DFT results

Crystal	Space group	System	Functional	Remark	top zone-centre optical mode [cm^-1]	expt.
ZrVCN	P4mm	-	PET-OMat-S (machine-learned potential)	without LO-TO splitting	708	-
Sn2PdLu	P4/nmm	-	DFT-r2SCAN	without LO-TO splitting	171	-
ZnHg2MgSe4	R3m	-	DFT-PBEsol	without LO-TO splitting	290	-
Al6Ba5	P-6m2	-	PET-OMat-S (machine-learned potential)	without LO-TO splitting	315	-
CuTa	Pm-3m	-	DFT-PBEsol	without LO-TO splitting	152	-
Cd3Mg2Se3TeS	Cm	-	PET-OMat-S (machine-learned potential)	without LO-TO splitting	311	-
SnSi5	C222	-	MACE-MPA-0 (machine-learned potential)	without LO-TO splitting	414	-
Rb4HgP2	R-3m	-	DFT-PBEsol	without LO-TO splitting	322	-
IrPt5Ge3	Amm2	-	PET-OMat-S (machine-learned potential)	without LO-TO splitting	256	-
W4C3	R-3m	-	DFT-PBEsol	without LO-TO splitting	688	-
Nb2WTaSi4Sb4	I4mm	-	PET-OMat-S (machine-learned potential)	without LO-TO splitting	386	-
RbCsBrI	P4/mmm	ε = -3% along [100], all other strain components zero	optB88-vdW	without LO-TO splitting	104	-
WNiAs2	P63/mmc	-	DFT-PBEsol	without LO-TO splitting	269	-
NiRhCu6	P4/mmm	-	PET-OMat-S (machine-learned potential)	without LO-TO splitting	250	-
AgW	Pm-3m	under 9 GPa	EAM (force field)	without LO-TO splitting	204	-
Ni2CoRu	Imm2	-	PET-OMat-S (machine-learned potential)	without LO-TO splitting	280	-
acetonitrile	P21/c	under 6 GPa	HSE06+D3(BJ)	without LO-TO splitting	3206	C2H3N (P21/c) at ambient pressure: highest zone-centre phonon = 3000 cm⁻¹ (81 K, infrared transmission)
ordered Ta0.5Nb0.5As	Imm2	+2.4% biaxial (001) strain at constant perpendicular cell length	PET-OMat-S (machine-learned potential)	without LO-TO splitting	245	-
WTaB	P4/mbm	-	HISS	without LO-TO splitting	614	-
HgMgLi2F6	P4/mmm	-	PET-MAD-S 1.6+D3(BJ) (machine-learned potential)	without LO-TO splitting	632	-
InFeLa3	Pm-3m	-	DFT-r2SCAN	without LO-TO splitting	128	-
ordered Ga0.25Al0.75P	Pmm2	-1.5% (100) biaxial strain	DFT-PBEsol	without LO-TO splitting	455	-
Tl2TeCl4I2	I4/m	-	DFT-r2SCAN	without LO-TO splitting	265	-
BiAlRbH	P3m1	-	MACE-MPA-0 (machine-learned potential)	without LO-TO splitting	1461	-
PtCo6Ge4	P3m1	-	SevenNet-0 (machine-learned potential)	without LO-TO splitting	276	-
W4TiTa	C2/m	-	PET-MAD-S 1.6 (machine-learned potential)	without LO-TO splitting	259	-
Ta8Ru3Cu	P4/mmm	-	DFT-PBEsol	without LO-TO splitting	202	-
Cu6YLaCa	P6/mmm	-	DFT-r2SCAN	without LO-TO splitting	226	-
Ag3In2	C2/m	-	DFT-PBEsol	without LO-TO splitting	190	-
SiCl2F3I	Cmce	at 2 GPa	rVV10	without LO-TO splitting	966	-
PbSnHg2Se4	R3m	-	PET-OMat-S (machine-learned potential)	without LO-TO splitting	141	-
MoHf2Cd	P4/mmm	-	PET-MAD-S 1.6 (machine-learned potential)	without LO-TO splitting	206	-